| crystal | space group | system | theory | remark | result | measured |
|---|---|---|---|---|---|---|
| K4Na4AsPCl2 | Pm, no. 6 | Cl-site Te (Te_Cl) (site 2 of 2), 1 in 4 | PBE+D4 | - | calculated widest band gap in the vicinity of the Fermi level 0.314 eV; calculated HOMO-LUMO energy gap ΔEHL 0.000 eV | - |
| trirutile magnesium antimonate | - | neutral Mg monovacancy (V_Mg), 36-atom cell | PW91 | doubtful: the moment doesn't fit the electron count, so bands are partly filled on this k-mesh | net spin magnetic moment per cell 1.144 μB; highest spin moment of any atom 0.449 μB | - |
| SiGe3O8 | Immm | neutral O vacancy (site 1 of 3), 36-atom cell | WC | - | calculated widest band gap in the vicinity of the Fermi level 1.584 eV; calculated HOMO-LUMO energy gap ΔEHL 1.584 eV | - |
| SiO2 | I-4 | (110) surface, 6.3 Å film | PBEsol | - | ionisation energy 8.15 eV | SiO2 (amorphous): ionisation energy = 9.4 eV |
| GeBi3SbTe7 | P3m1, no. 156 | neutral Bi on the Te site (Bi_Te) (site 2 of 7), 36-atom cell | r2SCAN+rVV10 | - | avg. 1NN radial relaxation around the defect (+ outward, − inward) -0.029 Å; maximum atomic displacement in the host lattice 0.061 Å | - |
| Ge3Si(11-20) slab | R3m, no. 160 | 7.9 Å film, hydrogen-capped | HSE06@PBE | - | calculated Eg^dir 1.791 eV | - |
| NbVC | P3m1 | - | PBE | - | near-Fermi-level density of states (DOS, window half-width ≈ 0.4 eV) 0.609 states/eV per atom | - |
| orthorhombic nickel monogermanide(001) slab | Pnma, no. 62 | 5.7 Å film | PBE | - | workfunction 4.39 eV | - |
| intermetallic Ru5Rh | Pmm2, no. 25 | Ru-site Pt (Pt_Ru) (site 4 of 7), 10% Pt | PBE | - | near-Fermi-level density of states (DOS, window half-width ≈ 0.4 eV) 1.014 states/eV per atom | - |
| wurtzite aluminium arsenide(11-20) slab | - | 10.0 Å film | AM05 | - | electron affinity 3.72 eV | AlAs (F-43m): electron affinity = 3.5 eV (approximate value) |
| Ga3Te2S | - | sheet | PBEsol | - | ω_max(Γ) of the simulation cell 318.4 cm^-1 | - |
| beta-zinc pyrovanadate | - | - | PBEsol | - | volume per atom 12.0 Å3/atom | volume = 12.71 Å³/atom (diffraction) |
| brookite titanium(IV) oxide(010) slab | Pbca, no. 61 | 4.6 Å film | PBEsol | - | ionisation energy 8.10 eV | TiO2 (phase not stated): ionisation energy = 7.3 eV |
| zirconium titanium nitride ZrTiN2 | R-3m, no. 166 | neutral native N interstitial (N_i), 28-atom cell | PBEsol | - | maximum atomic displacement in the host lattice 0.646 Å | - |
| scheelite-type silver(I) perrhenate | - | - | PBEsol | - | lattice parameter along the a axis 5.340 Å; lattice parameter c 11.32 Å; density 7.367 g/cc; mean NN distance 1.874 Å; mean nearest-neighbour (NN) distance of silver for a coordination number of 8 2.516 Å | a = 5.377, c = 11.801 Å (295 K, neutron powder diffraction), density = 7.05 g/cm³ (298 K) |
| gallium aluminum antimonide Ga2AlSb3 | Pm, no. 6 | neutral Al monovacancy (V_Al) (site 2 of 2), 24-atom cell | r²SCAN | - | avg. 1NN radial relaxation around the defect (+ outward, − inward) -0.200 Å; maximum atomic displacement in the host lattice 0.259 Å | - |
| ferroelectric orthorhombic hafnium(IV) oxide(100) slab | - | 5.2 Å film | HSE06@PBE | - | electron affinity 2.68 eV | HfO2 (phase not stated): electron affinity = 2.7 eV |
| WN | P3m1 | - | r²SCAN | - | lattice parameter along the a axis 2.899 Å; lattice parameter c 6.422 Å | - |
| alpha-manganese monotelluride(11-20) slab | P6_3/mmc, no. 194 | 6.3 Å film | PBEsol | not the ground state; doubtful: it includes the strain energy of another functional's geometry | surface energy per unit area 0.71 J m-2 | - |
| silver antimonide Ag3Sb | Pmmn, no. 59 | (100) surface plane, 7.4 Å film | PBE | - | workfunction 4.56 eV | - |
| W2MoGe2Si4 | Fmm2, no. 42 | - | PET-OMAD-S (machine-learned potential) | - | formation energy per atom -0.34 eV atom⁻¹ | - |
| strontium copper oxide Sr2CuO4 | I4/mmm, no. 139 | (001) surface plane, 6.2 Å film | PBE | - | workfunction 3.80 eV | - |
| Nb2Cr2CN | P2_1/m, no. 11 | - | MACE-MPA-0 (machine-learned potential) | - | volume per atom 11.5 Å3/atom | - |
| intermetallic Li2PdAl(110) slab | F-43m, no. 216 | 10.8 Å film | PBEsol | doubtful: it includes the strain energy of another functional's geometry | surface energy per unit area 1.05 J m-2 | - |